Simulation summary

formula; symmetry; system; functional; remark; result; experiment
Hf3Ir2Ru4Zr3; #123; -; DFT (r2SCAN); -; "lattice constant a 4.638 Å; lattice constant c 9.623 Å; density 12.82 g/cm³; mean distance to the nearest neighbour 2.815 Å"; -
Pd20AgAu3; I4/mmm; +0.8% uniaxial strain along [110]; DFT (r2SCAN); -; "lattice constant a 5.576 Å; lattice constant c 23.69 Å; density 12.75 g/cm³; mean distance to the nearest neighbour 2.756 Å; shortest distance from Ag to its first shell of neighbours 2.788 Å; longest distance from Ag to its first shell of neighbours 2.857 Å"; -
Hf9Ni11; #87; at 6 GPa; DFT (r2SCAN); -; "lattice constant a 9.698 Å; lattice constant c 6.312 Å; density 12.60 g/cm³; mean distance to the nearest neighbour 2.585 Å; shortest distance from Ni to its first shell of neighbours 2.562 Å; longest distance from Ni to its first shell of neighbours 3.043 Å"; Hf9Ni11 (I4/m) at ambient pressure: a = 9.801, c = 6.532 Å (polycrystal, powder XRD)
CoNiPd; #44; +1.6% biaxial strain in the (001) plane; DFT-PBEsol; -; "lattice constant a 2.631 Å; lattice constant b 3.595 Å; lattice constant c 7.691 Å; density 10.23 g/cm³; mean distance to the nearest neighbour 2.518 Å; shortest distance from Co to its first shell of neighbours 2.521 Å"; -
Mo6Nb2Ta; #12; -; DFT (r2SCAN); -; "lattice constant a 13.17 Å; lattice constant b 4.511 Å; lattice constant c 5.314 Å; density 10.63 g/cm³; mean distance to the nearest neighbour 2.747 Å; β of the conventional cell 111.2 °"; -
Ag4Au5Cu; P2/m; -; DFT (r2SCAN); -; "lattice constant a 7.090 Å; lattice constant b 2.903 Å; lattice constant c 8.398 Å; density 14.58 g/cm³; mean distance to the nearest neighbour 2.778 Å; β of the conventional cell 102.8 °"; -
rock-salt ScSb; Fm-3m; -; DFT (r2SCAN); -; "lattice constant a 5.882 Å; density 5.441 g/cm³; mean distance to the nearest neighbour 2.941 Å; shortest distance from Sc to another atom 2.941 Å"; a = 5.859 Å (NaCl type)
wolframite-type GaO4Ta; #13; +1% biaxial strain in the (001) plane; hybrid DFT (HSE06); -; "lattice constant a 4.642 Å; lattice constant b 5.628 Å; lattice constant c 4.924 Å; density 8.124 g/cm³; mean distance to the nearest neighbour 1.933 Å; shortest distance from Ga to its first shell of neighbours 1.963 Å"; GaO4Ta (P2/c): a = 4.594, b = 5.572, c = 4.968 Å (powder XRD, on the paper's own axes)
Cr3PtAu4; P2/m; -1.2% uniaxial strain along [100]; DFT-PBEsol; -; "lattice constant a 5.528 Å; lattice constant b 3.964 Å; lattice constant c 5.631 Å; density 15.33 g/cm³; mean distance to the nearest neighbour 2.742 Å; shortest distance from Pt to its first shell of neighbours 2.764 Å"; -
Cd2HgSe2Te; #156; -; DFT (r2SCAN); -; "lattice constant a 4.451 Å; lattice constant c 10.88 Å; density 6.327 g/cm³; mean distance to the nearest neighbour 2.697 Å"; -
AlAsB2N2; #42; -; r2SCAN+rVV10; -; "lattice constant a 6.090 Å; lattice constant b 9.532 Å; lattice constant c 4.901 Å; density 3.538 g/cm³; mean distance to the nearest neighbour 1.615 Å"; -
BaO6SrTi2; #99; +0.8% biaxial strain in the (001) plane; DFT-PBEsol; -; "lattice constant a 3.960 Å; lattice constant c 7.862 Å; density 5.612 g/cm³; mean distance to the nearest neighbour 2.097 Å; shortest distance from Ti to its first shell of neighbours 1.858 Å; longest distance from Ti to its first shell of neighbours 2.093 Å"; -
C2HgN2Se2; #12; at 2 GPa; HSE06+D3; -; "lattice constant a 11.01 Å; lattice constant b 3.955 Å; lattice constant c 6.446 Å; density 4.869 g/cm³; mean distance to the nearest neighbour 1.538 Å; shortest distance from C to its first shell of neighbours 1.164 Å"; -
CoNiRu4Ta2; #123; -2% uniaxial strain along [001]; DFT (r2SCAN); -; "lattice constant a 3.848 Å; lattice constant c 7.382 Å; density 13.43 g/cm³; mean distance to the nearest neighbour 2.666 Å; shortest distance from Co to its first shell of neighbours 2.665 Å; longest distance from Co to its first shell of neighbours 2.721 Å"; -
C4Si; R3m; +2.4% uniaxial strain along [0001]; DFT (r2SCAN); -; "lattice constant a 2.763 Å; lattice constant c 35.07 Å; density 3.272 g/cm³; mean distance to the nearest neighbour 1.626 Å; shortest distance from Si to its first shell of neighbours 1.768 Å; longest distance from Si to its first shell of neighbours 1.945 Å"; -
BNi4Si; #123; -; DFT (r2SCAN); -; "lattice constant a 3.527 Å; lattice constant c 5.160 Å; density 7.079 g/cm³; mean distance to the nearest neighbour 2.144 Å"; -
Pb6STe5; #12; -; DFT (r2SCAN); -; "lattice constant a 23.65 Å; lattice constant b 4.558 Å; lattice constant c 7.889 Å; density 7.926 g/cm³; mean distance to the nearest neighbour 3.169 Å; β of the conventional cell 109.5 °"; -
Cu2Ni3; #166; -; DFT-PBEsol; -; "lattice constant a 2.471 Å; lattice constant c 30.39 Å; density 9.399 g/cm³; mean distance to the nearest neighbour 2.454 Å"; -
alpha-CF4; #15; -; HSE06+D3; doubtful: two programs disagree under rVV10; "lattice constant a 8.516 Å; lattice constant b 4.311 Å; lattice constant c 8.396 Å"; a = 8.435, b = 4.32, c = 8.48 Å (diffraction, on the paper's own axes)
U; #63; -; DFT (r2SCAN); -; "lattice constant a 2.762 Å; lattice constant b 5.865 Å; lattice constant c 4.837 Å; density 20.18 g/cm³; mean distance to the nearest neighbour 2.665 Å"; a = 2.858, c = 4.955 Å (α, on the paper's own axes), density = 19.1 g/cm³ (α (orthorhombic), 293 K)
GeNi3Si2; #25; -; DFT (r2SCAN); -; "lattice constant a 3.099 Å; lattice constant b 3.262 Å; lattice constant c 14.11 Å; density 7.098 g/cm³; mean distance to the nearest neighbour 2.323 Å; shortest distance from Ni to its first shell of neighbours 2.290 Å"; -
Sr2Zn3Al; P-6m2; +2% biaxial strain in the (11-20) plane; DFT (r2SCAN); -; "lattice constant a 4.598 Å; lattice constant c 8.744 Å; density 4.198 g/cm³; mean distance to the nearest neighbour 2.873 Å; shortest distance from Zn to its first shell of neighbours 2.616 Å; longest distance from Zn to its first shell of neighbours 2.671 Å"; -
GeNY3; #221; -; DFT-PBEsol; -; "lattice constant a 4.659 Å; density 5.802 g/cm³; mean distance to the nearest neighbour 2.522 Å"; -
Pt3S3Se7V2; #156; -; rev-vdW-DF2; -; "lattice constant a 3.621 Å; lattice constant c 26.31 Å; density 7.425 g/cm³; mean distance to the nearest neighbour 2.488 Å"; -
quaternary Heusler CoMnRhSn; #216; -; DFT (r2SCAN); -; "lattice constant a 6.144 Å; density 9.608 g/cm³; mean distance to the nearest neighbour 2.660 Å"; a = 6.149 Å (powder XRD)
Co2La6Ni; #162; -; DFT (r2SCAN); -; "lattice constant a 7.033 Å; lattice constant c 6.685 Å; density 5.856 g/cm³; mean distance to the nearest neighbour 2.764 Å"; -
Ru3AlCo3; R3m; -2.4% uniaxial strain along [0001]; DFT-PBEsol; not the ground state; "lattice constant a 2.647 Å; lattice constant c 41.92 Å; density 9.928 g/cm³; mean distance to the nearest neighbour 2.485 Å; shortest distance from Al to its first shell of neighbours 2.571 Å; longest distance from Al to its first shell of neighbours 2.647 Å"; -
IrO6Sr2Zr; #12; at 2 GPa; DFT (r2SCAN); -; "lattice constant a 9.808 Å; lattice constant b 5.653 Å; lattice constant c 5.723 Å; density 7.132 g/cm³; mean distance to the nearest neighbour 2.108 Å; shortest distance from O to its first shell of neighbours 1.985 Å"; -
Mn3N; #182; -; DFT (r2SCAN); -; "lattice constant a 4.857 Å; lattice constant c 4.520 Å; density 6.433 g/cm³; mean distance to the nearest neighbour 1.964 Å; shortest distance from N to its first shell of neighbours 1.964 Å; longest distance from N to its first shell of neighbours 1.964 Å"; -
Al4NiRu3; #65; -; DFT (r2SCAN); -; "lattice constant a 5.872 Å; lattice constant b 11.74 Å; lattice constant c 3.001 Å; density 7.542 g/cm³; mean distance to the nearest neighbour 2.539 Å; shortest distance from Ni to its first shell of neighbours 2.574 Å"; -
Pd3Rh2; #166; at 4 GPa; DFT (r2SCAN); -; "lattice constant a 2.724 Å; lattice constant c 33.21 Å; density 12.25 g/cm³; mean distance to the nearest neighbour 2.680 Å"; -
Ca2GeNb2Sn; #63; -; DFT (r2SCAN); -; "lattice constant a 5.834 Å; lattice constant b 16.61 Å; lattice constant c 5.828 Å; density 5.379 g/cm³; mean distance to the nearest neighbour 2.902 Å; shortest distance from Sn to its first shell of neighbours 2.928 Å"; -